Computed values

DFT-r2SCAN gives ReFe15 in Pm-3m, #221 a B0 of 172 GPa.

DFT-r2SCAN predicts that Ti6GaC4 in Cmcm, #63 has a D_calc of 5.11 g cm⁻³, an energy relative to competing phases of 16 meV atom⁻¹, a crystal binding energy relative to isolated atoms of 6.48 eV/atom and a total DOS at the Fermi energy of 0.41 per eV per atom.

In experiments on MnNbOF5(H2O)4 (orthorhombic), the density is 2.76 g/cm³ (powder, pycnometry). r2SCAN+U+rVV10 predicts that MnNbOF5·4H2O in P2_1, #4 has a D_calc of 2.77 g cm⁻³ and an energy relative to competing phases of -5 meV atom⁻¹.

DFT-r2SCAN predicts that a (01-15)-oriented Mg3Rh4Pb surface in R-3m, #166 has a specific surface energy of 1.71 J/m^2.

r2SCAN+rVV10 predicts that TlPbSe2 in Pmmn, #59 has a D_calc of 8.46 g cm⁻³, an energy relative to competing phases of 34 meV atom⁻¹, a crystal binding energy relative to isolated atoms of 3.20 eV/atom and a total DOS at the Fermi energy of 0.39 per eV per atom.

r2SCAN+rVV10 gives Fe2Co2Al in R-3m, #166 a ΔEf of -0.28 eV/atom.

G0W0 with the Bethe-Salpeter equation (from r2SCAN) gives BaSr2MgSi2O8 in P-3m1 a G0W0-BSE energy of the first direct exciton of 7.43 eV and a calculated exciton binding energy included in the optical gap of 0.61 eV.

optB86b-vdW predicts that Ge2Se3 in R-3m, #166 has an exfoliation energy normalised by in-plane area of 27.3 meV/Å^2, an ionisation energy of a free-standing layer of 5.26 eV, a net magnetic moment per unit area of a freestanding monolayer of 0 μB per nm², a calculated band gap shift of the free-standing single layer relative to the bulk of 0.00 eV and a vacuum level offset ΔE_vac between the two sides of an isolated layer of 0.00 eV.

an independent-particle absorption spectrum (r2SCAN+rVV10, shifted to HSE06's gap) predicts that Ga2SiSe in I-42d, #122 (gap: HSE06, wavelength: 2000, thickness: 500) has a calculated offset of the absorption edge above Eg of 0.20 eV, a real refractive index (2000 nm) of 3.26 and a birefringence (λ = 2000 nm) of 0.058.

r2SCAN+rVV10 gives a (331)-oriented MnTe surface in F-43m, #216 (remark: may be polar) a specific surface energy of 0.58 J/m^2.

DFT-r2SCAN gives the (111) surface of NiAuSn in Pnma (no spin) a work function φ of 4.56 eV.

When Bi2O3 (P21/c) is measured, the volume is 16.47 Å³/atom (diffraction). DFT-r2SCAN predicts that monoclinic Bi2O3 has an average volume per atom of 16.7 Å3/atom.

AFQMC on cohesion (against r2SCAN+rVV10) predicts that RaMg2Sb2 in P-3m1, #164 has a ΔE_coh (AFQMC − DFT) of -0.11 eV/atom.

DFT-r2SCAN predicts that Rb2ZnH4 in Pnma, #62 has an average volume per atom of 18.4 Å3/atom.

DFT-r2SCAN predicts that Fe5Sn7 in I4mm, #107 has an average volume per atom of 19.5 Å3/atom.

DFT-r2SCAN predicts that the (101) surface of Sr-åkermanite (Sr2MgSi2O7) in P-421m has an ionization potential (IP) of 5.44 eV.